Simulation summary

With GFN1-xTB (tight binding), we obtain for MoS3SeW [P3m1, No. 156] (-1.5% biaxial strain in (0001), no Poisson relaxation) (remark: doubtful: it relaxed to a cell whose proportions differ from the given one's by over 8%) an energy relative to the unstrained cell of 5.290 meV/atom and a mean in-plane stress, positive in tension of -3.283 GPa.

Calculations on MgO2Zn [P3m1, No. 156] with SevenNet-l3i5 (machine-learned potential) yield an elastic Debye temperature of 467.6 K.

Calculations on rock-salt NaCl [Fm-3m] with GW (G0W0 from PBE) yield a computed smallest direct gap of 8.070 eV. Experimentally, it has a band gap of 8.75 eV (rock salt, mostly low-temperature values).

Calculations on VTiO3 [Pm-3m] (at 4 GPa) with PBEsol+SOC yield a density of states within about 0.2 eV of the Fermi level of 0.756 states/eV per atom and a largest spin moment on one atom of 2.620 μB.

With PBEsol, we obtain for a sheet of Hf2S6Zr an electron affinity of 5.3 eV.

With PBEsol, we obtain for BaO6SrZr2 [Amm2, No. 38] (+2.4% [001] uniaxial strain, lateral dimensions fixed) an energy relative to the unstrained cell of 6.023 meV/atom and a uniaxial stress, positive in tension of 5.414 GPa.

With LDA, we obtain for a sheet of ZrNBr (-1% biaxial strain in its plane) a mean electron effective mass of 0.57 m_e.

With PBE, we obtain for CrO6VY2 [P4/mmm, No. 123] a density of 5.576 g/cm³, a mean distance to the nearest neighbour of 2.060 Å, a lattice constant a of 3.810 Å, a lattice constant c of 7.731 Å and a mean distance from the Y site to its 12 nearest neighbours of 2.707 Å.

Calculations on BaCd2S3 [Cmmm, No. 65] (under 2 GPa pressure) with MACE-MPA-0 (machine-learned potential) yield a volume of 27 Å³/atom.

With RPBE, we obtain for La4O9Y2 [C2/m, No. 12] a mean electron effective mass of 1.50 m_e.

Calculations on hcp Li [P63/mmc] (+1.2% biaxial strain in the (11-20) plane) with PBEsol yield a density of states within about 0.2 eV of the Fermi level of 0.493 states/eV per atom, a mean Fermi velocity of 7.888 10⁵ m/s, an energy relative to the unstrained cell of 0.464 meV/atom and a mean in-plane stress, positive in tension of 0.283 GPa.

With PBE, we obtain for Li6O4Zn [P42/nmc, No. 137] (+1.5% (001) biaxial strain) a volume of 9 Å³/atom.

With MACE-MPA-0 (machine-learned potential), we obtain for Br3Cl3Cs2Pb2 [Cm, No. 8] a formation energy of -1.5 eV/atom.

Calculations on CuIn2LiS4 [I-4, No. 82] with PBE yield a mean electron effective mass of 0.15 m_e.

With PBE0, we obtain for Al6GaP7 [Cm, No. 8] (-1% (010) biaxial strain) a computed band gap of 2.8 eV.

Calculations on O3Y2 [R-3c, No. 167] (+0.75% (0001) biaxial strain) with PBE (remark: without LO-TO splitting) yield a highest zone-center phonon frequency of 557 cm-1. Experiment gives unstrained O3Y2 (Ia-3) a highest zone-centre phonon of 592 cm⁻¹ (powder, Raman).